Computed values

crystal	symmetry	case	method	remark	result	observed
orthorhombic NbPt	Amm2	[001] axis strained uniaxially by +0.5%	r2SCAN	-	lowest q = 0 optical phonon frequency ν_opt (minus sign if imaginary) 76.82 cm⁻¹	-
hexagonal Ti₂S	P6₃/mmc	-	PBEsol	-	mean atomic volume 15.5 Å³ per atom	Ti2S (Pnnm): volume 14.72 Å³/atom (diffraction)
KLiTe	P-6m2	-	WC	-	mean atomic volume 31.4 Å³ per atom	KLiTe (P4/nmm): volume 30.12 Å³/atom (diffraction)
tetragonal CuInCl₄	I4̄	-	PBEsol	-	mean atomic volume 27.2 Å³ per atom	-
rhombohedral InAlN₂	R3̄m	(0001)-plane biaxial strain: +1.2%	vdW-DF-cx	-	calculated E_g 1.74 eV	Al0.5In0.5N (alloy, wurtzite, P63mc): optical gap 2.56 eV (film, sputtered on sapphire, degenerate n-type 10^20-10^21 cm-3, Burstein-Moss shifted)
TaAg2	Cmcm	-	r2SCAN+SOC	-	enthalpy of formation 0.45 eV per atom	-
orthorhombic Li₃Cu	Pmm2	-	SOGGA	-	electronic density of states near the Fermi level (within about 0.2 eV) 0.400 states/eV per atom; average band velocity magnitude at E_F 7.059 10⁵ m/s	-
trigonal HfW₂SiC₄	P3m1	-	HSE12	-	calculated E_g 0.00 eV	-
trigonal NaMgAgF₆	P312	-	HSE06	doubtful: the cells may be in different spin or electronic states, so their differences needn't come from the stated change; without LO-TO splitting	highest Γ-point phonon frequency 811 cm⁻¹	-
monoclinic Al₃GaP₂Sb₂	C2	-	DD-RSH-CAM	-	calculated E_g 1.82 eV	-
orthorhombic LaAg₃Au	Imm2	-	mBEEF	-	enthalpy of formation -0.37 eV per atom	-
trigonal BaSbAsO₆	P312	-	PBEsol	-	enthalpy of formation -1.88 eV per atom	-
cubic ScNbFe₄	F4̄3m	-	HSE06	-	incompressibility 131 GPa	-
rhombohedral Mg₂NH	R3̄m	-	PBEsol	-	enthalpy of formation -0.60 eV per atom	-
tetragonal V₃Te₂	I4/mmm	-	vdW-DF3-opt2	-	electronic density of states near the Fermi level (within about 0.2 eV) 0.788 states/eV per atom	-
Rb2MnGeS4	I-42m	-	r2SCAN+rVV10	-	effective mass of electrons 0.74 m_0	-
Ti4AlC2As	P-6m2	-	HSE06	-	electronic density of states near the Fermi level (within about 0.2 eV) 0.423 states/eV per atom	-
gray selenium	-	(101̄0)-plane biaxial strain: -1%	rev-vdW-DF2	without LO-TO splitting	highest Γ-point phonon frequency 200 cm⁻¹	unstrained Se (trigonal, P3121): highest zone-centre phonon 237 cm⁻¹ (A1 Raman)
tetragonal In₂Ga₂BAs₅	I4̄m2	-	MACE-MPA-0 (machine-learned potential)	-	lowest q = 0 optical phonon frequency ν_opt (minus sign if imaginary) 44.32 cm⁻¹	-
tetragonal V₄FeNi	P4/mmm	-	PET-OMat-S (machine-learned potential)	-	arithmetic mean of the Voigt and Reuss shear moduli 47.16 GPa; VRH Young's modulus 130.5 GPa; c11 228.7 GPa; c12 191.8 GPa; c13 147.0 GPa; c33 258.9 GPa	-
trigonal CaMgPd₂Al₂	P3̄m1	-	r2SCAN	-	electrical resistivity at 300 K 12.7 uOhm cm	-
hexagonal TiBiS₂	P6̄m2	-	r2SCAN	-	ρ_calc 6.076 g/cm³; mean distance to the closest neighbouring atom 2.554 Å; cell parameter a 3.440 Å; unit cell dimension c 8.561 Å; average of the 3 shortest interatomic distances from the S site 2.464 Å	-
hexagonal CaIrP	P6̄m2	-	PBEsol	-	lowest q = 0 optical phonon frequency ν_opt (minus sign if imaginary) 137.8 cm⁻¹	-
orthorhombic Al₅N₄P	Imm2	-	PBEsol	-	enthalpy of formation -1.13 eV per atom	-